DFT results

r²SCAN gives GdNi2P2 (I4/mmm) a ΔHf of -1.07 eV/atom.
r²SCAN predicts that CaB2C4 (Amm2) has a ΔHf of -0.32 eV/atom.
r²SCAN gives MnTi2S6 (C2/m) a ΔHf of -1.24 eV/atom.
HSE predicts that La4Ti3O12 (R-3) has a ΔHf of -3.48 eV/atom.
r²SCAN predicts that CeTiGe (P4/nmm) has a ΔHf of -0.70 eV/atom.
r²SCAN predicts that MgIn2C2 (P-3m1) has a ΔHf of 0.75 eV/atom.
r²SCAN predicts that ilmenite magnesium titanate has a ΔHf of -3.26 eV/atom. Measurements on MgTiO3 (R-3) find a formation enthalpy of -1570 kJ/mol (298 K, Kubaschewski's thermochemical tables).
r²SCAN predicts that CaB2C6 (Fmm2) has a ΔHf of -0.21 eV/atom.
r²SCAN+U predicts that perovskite MnVO3 (Pnma) has a ΔHf of -2.29 eV/atom.
r²SCAN+U+rVV10 gives CoH6C4O6 (P21/c) a ΔHf of -0.86 eV/atom.
r²SCAN+rVV10 predicts that Pb5Bi2S8 (Cmcm) has a ΔHf of -0.59 eV/atom.
r²SCAN predicts that ScFeGe (P-62m) has a ΔHf of -0.58 eV/atom.
r²SCAN predicts that SmVSb3 (Pbcm) (no spin) has a ΔHf of -0.62 eV/atom.
r²SCAN gives Ba3Sn4P6 (P2_1/m) a ΔHf of -0.67 eV/atom.
r²SCAN gives SnSi2O6 (C2/c) a ΔHf of -2.59 eV/atom.
r²SCAN predicts that LiAgF2 (R-3m) has a ΔHf of -2.14 eV/atom.
r²SCAN+rVV10 gives Mg3(BO3)(OH)2F (Pm) a ΔHf of -2.63 eV/atom.
r²SCAN predicts that MgPt3O6 (Cmmm) has a ΔHf of -1.13 eV/atom.
r²SCAN gives W2FeB2 (P4/mbm) a ΔHf of -0.38 eV/atom.
r²SCAN gives DyScSb (P4/nmm) a ΔHf of -1.00 eV/atom.
r²SCAN gives TiWN2 (P4/mmm) a ΔHf of -0.90 eV/atom.
r²SCAN+rVV10 predicts that Cd2SiTe4 (I-42m) has a ΔHf of -0.32 eV/atom.
rev-vdW-DF2 predicts that t-tellurium (non-spin-polarized) has a ΔHf of 0.00 eV/atom. When Te (amorphous) is measured, the formation enthalpy is 2.7 kcal/mol (298 K).
r²SCAN gives Ti4BN2 (Cmcm) a ΔHf of -1.44 eV/atom.
r²SCAN predicts that LiLa12Co6 (Im-3) has a ΔHf of 0.00 eV/atom.
r²SCAN gives ilmenite-type LiAsO3 (R-3) a ΔHf of -1.72 eV/atom.
r²SCAN gives TlCuMnS2 (I-4m2) a ΔHf of -0.68 eV/atom.
r²SCAN gives ordered CuIn0.5Ga0.5Te2 (I-4) a ΔHf of -0.35 eV/atom.
r²SCAN gives ScCo3GeC (P6/mmm) a ΔHf of -0.29 eV/atom.
optB86b-vdW predicts that GaPSe2S2 (P222) has a ΔHf of -0.28 eV/atom.
r²SCAN gives Y4Co4Ga (C2/m) a ΔHf of -0.22 eV/atom.
HSE06+D3 predicts that As16S17 (P1) has a ΔHf of -0.10 eV/atom.